double perovskite CrFeLa2O6 (R-3, No. 148) (+3% uniaxial strain along [1-100], other dimensions held) was studied in MACE-MPA-0+D3(BJ) (machine-learned potential), where its strain energy Es equals 8.796 meV/atom and its uniaxial stress (tension positive) equals 7.867 GPa.

Al2BO6Y (R32, No. 155) was studied in MACE-MPA-0 (machine-learned potential), where its elastic stiffness coefficient c11 equals 239.5 GPa, its elastic stiffness coefficient c12 equals 232.4 GPa, its elastic stiffness coefficient c13 equals 54.30 GPa, its elastic stiffness coefficient c33 equals 284.5 GPa and its elastic stiffness coefficient c44 equals 2.62 GPa.

Within PW91, K2NiO2 (I4/mmm, No. 139) (-3.6% biaxial strain in the (001) plane) is found to have a largest on-site spin moment of 1.267 μ_B, a strain energy Es of 10.19 meV/atom and a direction-averaged in-plane stress σip (positive for tension) of -2.416 GPa.

Lu (P63/mmc) was studied in DFT (PBE) (remark: without LO-TO splitting), where its highest-frequency Γ mode without LO–TO splitting equals 120 cm-1.

Within PET-OMat-S+D3(BJ) (machine-learned potential), Cu2S2Se2W (Fmm2, No. 42) is found to have a volume per atom of 21.4 Å^3/atom.

InTe4V (P21/m, No. 11) (spins ferromagnetic) was studied in DFT (LDA), where its net magnetization equals 0.22 Bohr magnetons per atom.

zinc-blende CdS (F-43m) was studied in PBE+D3, where its ΔE relative to the WZ phase equals 0.41 meV/atom.

ordered In0.5Ga0.5N (P3m1, No. 156) was studied in hybrid DFT (HSE06), where its computed energy gap equals 1.26 eV. Experimentally, In0.5Ga0.5N (alloy, wurtzite, P63mc) has a band gap of 1.75 eV (film, 295 K, optical absorption).

Within PET-OMat-S (machine-learned potential), NaAgSc2S4 (C2/m) (at 1 GPa) is found to have a volume per atom of 19.7 Å^3/atom.

Within PET-OMAD-S (machine-learned potential), Sc3GaAlN5 (Cm) is found to have a wavenumber of the lowest-lying optical phonon at the Brillouin zone centre (negative if imaginary) of 110.6 cm-1.

Within DFT (PBEsol), C5Ta2W2Zr (Imm2, No. 44) is found to have a ΔHf of -0.39 eV per atom.

Within DFT (r2SCAN), CoMoSi4 (R-3m, No. 166) (at 10 GPa) is found to have a lattice constant a of 3.561 Å, a unit cell dimension c of 21.94 Å, a ρ_calc of 5.524 g cm⁻³, an average nearest-neighbor distance of 2.270 Å and a ⟨d⟩ from the Mo site to its 8 NNs of 2.577 Å.

Within DFT (r2SCAN), Zr4In2CN (P-3m1) (on the lattice of Ti4In2CN) is found to have an electronic DOS in a window of about ±0.2 eV centered on the Fermi energy of 0.325 states/eV per atom.

Within PET-OMAD-S (machine-learned potential), GaN (P63/mmc) (started as P63/mmc) is found to have a ΔE relative to the WZ phase of 231.6 meV/atom.

IrSi (P213, No. 198) was studied in MACE-MPA-0 (machine-learned potential), where its longitudinal wave speed cL in a polycrystal equals 5.639 km s⁻¹, its transverse wave speed cT in a polycrystalline solid equals 2.900 km s⁻¹ and its Debye temperature (elastic) equals 409.2 K.

Within DFT (PBEsol), LuMg3 (Pm-3m, No. 221) is found to have a B0 of 43 GPa.